Calculated properties

At the r2SCAN meta-GGA level, hafnium titanate (HfTiO4) (space group Cm, #8) (remark: without LO-TO splitting) shows a highest-frequency Γ mode without LO–TO splitting of 882 cm⁻¹.
According to SevenNet-l3i5+D3(BJ) (machine-learned potential), MoSSe (space group P-6m2, #187) (uniaxial [0001] strain of +0.5%) (remark: without LO-TO splitting) has a highest-frequency Γ mode without LO–TO splitting of 462 cm⁻¹. In experiments on MoSSe (Janus 2H-type monolayer, P3m1), the highest zone-centre phonon is 444 cm⁻¹ (monolayer, 10 K, Raman).
According to DFT-LDA, hexagonal GaInO3 (remark: without LO-TO splitting) has a highest-frequency Γ mode without LO–TO splitting of 673 cm⁻¹.
According to PET-OMat-S (machine-learned potential), In3Ag5Au4 (space group P3m1, #156) (remark: without LO-TO splitting) has a highest-frequency Γ mode without LO–TO splitting of 135 cm⁻¹.
At the GGA-PBEsol level, AgCuPdIn (space group F-43m) (remark: without LO-TO splitting) shows a highest-frequency Γ mode without LO–TO splitting of 177 cm⁻¹.
According to PET-OMat-S (machine-learned potential), MAX-phase Nb2CGe (remark: without LO-TO splitting) has a highest-frequency Γ mode without LO–TO splitting of 598 cm⁻¹.
According to revPBE, InAgPCl (space group P3m1, #156) (+4.5% equibiaxial strain in (10-10)) (remark: without LO-TO splitting) has a highest-frequency Γ mode without LO–TO splitting of 299 cm⁻¹.
According to PET-OMat-S (machine-learned potential), Sn2In4Au3 (space group P3m1, #156) (remark: without LO-TO splitting) has a highest-frequency Γ mode without LO–TO splitting of 125 cm⁻¹.
According to PET-MAD-S 1.6 (machine-learned potential), CuAuIn (space group Imma, #74) (remark: without LO-TO splitting) has a highest-frequency Γ mode without LO–TO splitting of 249 cm⁻¹.
At the MACE-MPA-0 (machine-learned potential) level, Cu2GeSiO6 (space group R3, #146) (remark: without LO-TO splitting) shows a highest-frequency Γ mode without LO–TO splitting of 661 cm⁻¹.
According to Stillinger-Weber (force field), CdZnSeTe (space group R3m) (+1.5% uniaxial strain along [1-100]) (remark: without LO-TO splitting) has a highest-frequency Γ mode without LO–TO splitting of 296 cm⁻¹.
According to GGA-PBE, AuKSeO6 (space group P312, #149) (at 8 gigapascals) (remark: without LO-TO splitting) has a highest-frequency Γ mode without LO–TO splitting of 684 cm⁻¹.
According to GGA-PBEsol, Ga2PAs (space group P-4m2, #115) (at the lattice parameters of In2PAs) (remark: without LO-TO splitting) has a highest-frequency Γ mode without LO–TO splitting of 248 cm⁻¹.
At the GGA-PBE level, matlockite (PbFCl) (space group P4/nmm, #129) (+1.5% equibiaxial strain in (001)) (remark: without LO-TO splitting) shows a highest-frequency Γ mode without LO–TO splitting of 272 cm⁻¹.
According to SevenNet-0 (machine-learned potential), O3-sodium cobalt oxide (remark: without LO-TO splitting) has a highest-frequency Γ mode without LO–TO splitting of 450 cm⁻¹. As measured, it has a highest zone-centre phonon of 586.4 cm⁻¹ (alpha, three-layer hexagonal cell, powder, 300 K, Raman).
At the GGA-PBEsol level, Mg4Se3S (space group P-43m, #215) (remark: without LO-TO splitting) shows a highest-frequency Γ mode without LO–TO splitting of 321 cm⁻¹.